Computed values

At the PBEsol level, the SrAgSF(100) surface (space group P4/nmm) (6.1 Å film) shows an ionization potential of 3.71 eV. According to LDA, HfTiO4 (space group I-4m2) has a calculated largest gap near E_F of 2.090 eV and a calculated energy gap between occupied and unoccupied states of 2.090 eV. As measured, HfTiO4 (orthorhombic, Pbcn) has an optical gap of 3.42 eV (film, annealed, indirect allowed transition, XPS Hf:Ti 0.38:0.62, optical absorption). According to RPBE, a neutral germanium vacancy defect (next to 2 C and 2 Ge) in Ge3C (space group P-4m2) (32-atom cell) has a density of states within about 0.4 eV of the Fermi energy of 0.243 states/eV per atom. According to PBEsol, the SnGeSb2Te5(010) surface (space group Cm) (9.2 Å film) has an E_vac − E_F of 4.62 eV. At the PBE level, the wurtzite AlAs(10-10) surface (space group P6_3mc) (6.9 Å film) shows an ionization potential of 5.39 eV. When AlAs (F-43m) is measured, the ionisation energy is 6 eV. According to PBE, MgZr2TiBi2 (space group Immm) has an E_form of -0.17 eV per atom. At the r2SCAN level, the (100) surface of ThGaSi (space group I-4m2) (8.3 Å film) shows an E_vac − E_F of 3.87 eV. According to PBEsol, a neutral Ag vacancy (10-fold site) in BaAg4Sb2 (space group R-3m) (28-atom cell, from the pure elements) has an energy of formation of 0.39 eV. At the HSEsol level, GeBi2S2Te2 (space group R3m) shows a calculated band gap of 1.19 eV. At the PBE level, TiSi (space group Cmmm) shows a lattice parameter along the a axis of 3.641 Å, a cell length b of 4.220 Å, a lattice constant c of 3.802 Å, a mass density of 4.318 g/cm3, an avg. NN distance r_NN of 2.632 Å and a shortest interatomic distance of 2.632 Å. Experimentally, TiSi (FeB type, Pnma) has a density of 4.34 g/cm³. At the r2SCAN level, a substitutional phosphorus impurity at the oxygen site in calcite-type AlBO3 (16.7% P) shows a lattice parameter along the a axis of 4.793 Å, a lattice constant c of 14.33 Å, a ⟨d_NN⟩ at the dopant site of 1.821 Å and a lattice volume change on a per-atom basis of 18.85 %. According to PBE, BaS2 (space group C2/c) has a lattice parameter along the a axis of 9.312 Å, a cell length b of 4.808 Å, a lattice constant c of 9.092 Å and a β (conventional cell) of 118.0 °. Experiment gives it a = 9.299, b = 4.736, c = 8.993 Å (diffraction, on the paper's own axes). According to r2SCAN, PbCdSSe (space group R3m) (remark: doubtful: it includes the strain energy of another functional's geometry) has an E_form of -0.61 eV per atom. According to BLYP+D3, a neutral sulfur vacancy defect (site 3 of 3) in CdZn3S3Se (space group Cm) (under +1.6% of biaxial strain in the (001) plane (on the ordered crystal's own axes), 32-atom cell, from the pure elements) (remark: doubtful: it includes the strain energy of another functional's geometry) has an energy of formation of 3.66 eV. At the LDA level, a substitutional gallium impurity at the beryllium site in quartz-type BeF2 (space group P3_121) (1 in 9) shows a total magnetic moment per cell of 1 Bohr magnetons and a highest spin magnetic moment among all atomic sites of 0.425 Bohr magnetons. According to PBE, the (11-20) surface of SrLi4CTe (space group R3m) (10.6 Å film) (remark: doubtful: the cells may differ in a second way, such as a distortion that only some of them made, so their differences needn't come from the stated change) has an ionization potential of 2.65 eV.